DFT results

Task: estimate the MEAM (force field) result for MnNi2Co in P3m1 (remark: without LO-TO splitting).
Answer: highest zone-center phonon frequency 285 cm⁻¹

Task: estimate the DFT-PBE result for CdTiH3F3 in Pmmm (remark: doubtful: it includes the strain energy of another functional's geometry).
Answer: formation energy -1.4 eV per atom

Q: What does PET-MAD-S 1.6 (machine-learned potential) give for ordered Cd0.5Zn0.5Te in P-4m2, no. 115?
A: The bulk modulus is 42 GPa.

Q: What does PET-OMat-S (machine-learned potential) give for RuMoN2 in R-3m?
A: The shear modulus (Hill average) is 99.75 GPa, the Young's modulus (Hill average) is 269.4 GPa, the elastic constant C11 is 449.5 GPa, the elastic constant C12 is 330.4 GPa, the elastic constant C13 is 183.8 GPa and the elastic constant C33 is 431.8 GPa.

Task: estimate the MEAM (force field) result for MnFe5 in P-3m1, no. 164 (biaxially strained by -1.5% in the (0001) plane).
Answer: energy relative to the unstrained cell 5.858 meV/atom and mean in-plane stress, positive in tension -5.428 GPa

Task: estimate the DFT-PBE result for Zr2N2O in P21/m, no. 11 ((001) plane strained biaxially by +3%, remaining dimensions unchanged).
Answer: lowest optical phonon at the zone centre (negative if imaginary) -79.21 cm⁻¹

Task: estimate the DFT-PBE result for Zr3Mn3Ge2Si in P-62m, no. 189.
Answer: largest spin moment on one atom 2.740 μB

Task: estimate the GLLB-SC result for HfO2 in C2/m, no. 12 (biaxially strained by +1.6% in the (100) plane).
Answer: hole mass (harmonic mean over directions) 5.465 m_e

Q: What does DFT-PBE give for SnGe in C2/m?
A: The bulk modulus is 55 GPa.

Q: What does WC give for ordered CdS0.5Se0.5 in R-3m, no. 166?
A: The formation energy is -0.5 eV per atom.

Task: estimate the PET-OMAD-S (machine-learned potential) result for MgZnSe2 in R3m (at 1.5 GPa).
Answer: volume 24 Å³ per atom

Task: estimate the DFT-PBEsol result for ordered InGa0.5Al0.5O3 in R3, no. 146 (+1.5% uniaxial deformation along [11-20]).
Answer: computed band gap 2.0 eV

Q: What does TPSS give for Sr2NbTiO6 in P4/mmm (remark: doubtful: it includes the strain energy of another functional's geometry)?
A: The formation energy is -3.1 eV per atom.

Task: estimate the MACE-MPA-0 (machine-learned potential) result for MgCd2CoO4 in Cm, no. 8.
Answer: bulk modulus 101 GPa

Q: What does PET-MAD-S 1.6 (machine-learned potential) give for ordered Ga0.2Al0.8Sb in Imm2, no. 44 (biaxially strained by +0.75% in the (100) plane)?
A: The energy relative to the unstrained cell is 1.048 meV/atom and the mean in-plane stress, positive in tension is 0.756 GPa.

Q: What does DFT (r2SCAN) give for YAgGe in P-62m, no. 189?
A: The lattice constant a is 7.139 Å, the lattice constant c is 4.209 Å, the density is 7.226 g/cm³, the mean distance to the nearest neighbour is 2.807 Å, the shortest distance from Ge to its first shell of neighbours is 2.724 Å and the longest distance from Ge to its first shell of neighbours is 3.007 Å.

Q: What does DFT-PBEsol give for NiAs-type CrSb in P63/mmc (at 15 GPa)?
A: The change in volume is -11.50 %.

Task: estimate the HSE06@PBE result for ordered MgS0.5Te0.5 in R3m, no. 160.
Answer: computed band gap 2.2 eV

Q: What does PET-MAD-S 1.6 (machine-learned potential) give for a nanosheet of ZnCl2 (remark: without LO-TO splitting)?
A: The highest zone-center phonon frequency is 267 cm⁻¹.

Task: estimate the DFT-PBEsol result for CoNiSi2 in Pmc21, no. 26 (biaxially strained by -0.8% in the (001) plane).
Answer: density of states within about 0.2 eV of the Fermi level 0.338 states/eV per atom, energy relative to the unstrained cell 1.395 meV/atom and mean in-plane stress, positive in tension -2.169 GPa

Task: estimate the DFT-PBE result for a nanosheet of BiSbGa2Te6 (remark: doubtful).
Answer: ionization potential 5.0 eV

Q: What does DFT-PBEsol give for spinel MgRh2O4 in Fd-3m, no. 227?
A: The shear modulus (Hill average) is 50.49 GPa, the Young's modulus (Hill average) is 138.9 GPa, the elastic constant C11 is 237.3 GPa, the elastic constant C12 is 161.3 GPa and the elastic constant C44 is 61.05 GPa.

Task: estimate the DFT-PBE result for PdNiSi2 in Pmm2, no. 25 (-0.75% uniaxial deformation along [001]) (remark: doubtful).
Answer: density of states within about 0.4 eV of the Fermi level 0.291 states/eV per atom, energy relative to the unstrained cell 0.477 meV/atom and uniaxial stress, positive in tension -1.736 GPa

Q: What does DFT-PBE give for NbSiC2 in P3m1?
A: The density of states within about 0.2 eV of the Fermi level is 0.382 states/eV per atom.

Task: estimate the DFT-PBEsol result for InGa6As7 in R3m, no. 160 (biaxially strained by -0.8% in the (11-20) plane) (remark: doubtful: the gap is so narrow that the bands may be crossed or inverted).
Answer: computed smallest direct gap 0.046 eV

Task: estimate the DFT-PBEsol result for NiCuAl2 in Imm2, no. 44 (+1% uniaxial deformation along [001]).
Answer: lattice constant a 2.738 Å, lattice constant b 7.756 Å, lattice constant c 4.783 Å, density 5.761 g/cm³, mean distance to the nearest neighbour 2.479 Å and shortest distance from Ni to its first shell of neighbours 2.474 Å

Q: What does MACE-MPA-0 (machine-learned potential) give for CoNi2Cu in P4mm, no. 99 (biaxially strained by -2% in the (001) plane)?
A: The volume is 11 Å³ per atom.

Q: What does DFT-PBE give for AlGa2PAs2 in Imm2, no. 44?
A: The mean electron effective mass is 0.07 electron masses.

Task: estimate the DFT-PBE result for WZrSTe3 in P3m1, no. 156 (remark: doubtful: it includes the strain energy of another functional's geometry).
Answer: formation energy -0.5 eV per atom

Task: estimate the vdW-DF-cx result for ZrTa2Nb3N6 in Cm.
Answer: density of states within about 0.4 eV of the Fermi level 0.274 states/eV per atom

Task: estimate the SevenNet-0 (machine-learned potential) result for Ga3PAsSb in Cm, no. 8.
Answer: volume 24 Å³ per atom

Measurements on unstrained Si (Fd-3m) find a volume of 20.02 Å³/atom (diffraction).
Q: What does GFN1-xTB (tight binding) give for 4H-Si in P63/mmc, no. 194 (biaxially strained by +2% in the (11-20) plane)?
A: The volume is 23 Å³ per atom.